When Ca2Cu4Zn3Al [P-4m2] is calculated with r²SCAN, the cell parameter a is 4.083 Å and the unit-cell parameter c is 10.41 Å. We ran r²SCAN on the (001) face of monoclinic Cr2 Rh5 [C2/c, no. 15] (6.7 Å thin film) (remark: doubtful) and found that its work function Φ is 4.4 eV. When trigonal Cs1 F6 Fe1 Ga1 [P312, no. 149] is calculated with r2SCAN+rVV10, the theoretical widest DOS gap near the Fermi level E_F is 2.134 eV and the theoretical ε(lowest unoccupied) − ε(highest occupied) is 1.169 eV. We ran HSE06 on the (110) surface of Ni2AgCu5 [Pmm2] (6.2 Å film) (remark: doubtful: it includes the strain energy of another functional's geometry) and found that its surface energy per unit area is 1.3 J/m2. When the (10-10) surface of Cs2Sb2Al2O7 [P-3m1] (9.9 Å film) is calculated with TASK, the IP is 3.4 eV. When a two-dimensional (2D) nanosheet of rhombohedral Ba1 Bi2 O4 [R-3m, no. 166] (3 ML) is calculated with TASK, the IP is 4.5 eV. We ran SG4 on trigonal Ag2 La6 Zn1 [P-3m1, no. 164] and found that its DOS within ~0.2 eV of E_F is 1.240 states/eV per atom. We ran PBEsol on tetragonal B2 Mo5 P1 [I4/mcm, no. 140] and found that its elastic stiffness constant C33 is 384.5 GPa, its elastic stiffness constant C44 is 148.9 GPa, its Poisson's ratio (Voigt–Reuss–Hill average) is 0.308, its longitudinal sound speed in the polycrystalline material is 7.225 km s⁻¹, its transverse acoustic velocity v_T in polycrystalline form is 3.806 km s⁻¹ and its elastic Debye temperature θ_D is 550.8 K. As measured, it has a Debye temperature of 501 K (tetragonal Cr5B3 type, ceramic, calorimetric, heat capacity). We ran PET-OMAD-S (machine-learned potential) on tetragonal Al2 In1 P2 Sb1 [I-4m2, no. 119] and found that its cell volume per atom is 25 A^3/atom. We ran HSE06 on the (11-20) face of hexagonal As1 Mn1 Rh1 [P6_3mc, no. 186] (6.0 Å thin film) and found that its work function Φ is 4.6 eV. When a neutral U-on-Pd antisite in UPdSb2 [P4/nmm] (32-atom cell, from the pure elements) is calculated with rVV10 (remark: doubtful: it includes the strain energy of another functional's geometry), the E_f is 1.7 eV. We ran SOGGA on the (001) face of tetragonal Bi1 Zr8 [I4/mmm, no. 139] (6.3 Å thin film) and found that its work function Φ is 3.6 eV. When the (11-20) face of hexagonal Al2 Hf1 Pd4 Ti1 [P-6m2, no. 187] (10.6 Å thin film) is calculated with r²SCAN, the mean distance to the closest neighbouring atom is 2.563 Å, the slab thickness between the outermost nuclei is 8.519 Å and the shortest interatomic contact is 2.491 Å. When the (100) face of orthorhombic Ag2 In5 Sr1 [Immm, no. 71] (11.0 Å thin film) is calculated with r²SCAN, the theoretical band gap is 0.0 eV. When a Bi-for-Mo substitution (Bi_Mo) in majindeite (Mg2Mo3O8) (substitution level 1/6) is calculated with SOGGA11, the theoretical widest DOS gap near the Fermi level E_F is 0.459 eV and the theoretical ε(lowest unoccupied) − ε(highest occupied) is 0.000 eV. When rhombohedral Cd2 S3 Se1 Zn2 [R3m, no. 160] is calculated with Stillinger-Weber (force field), the B_0 is 71 GPa.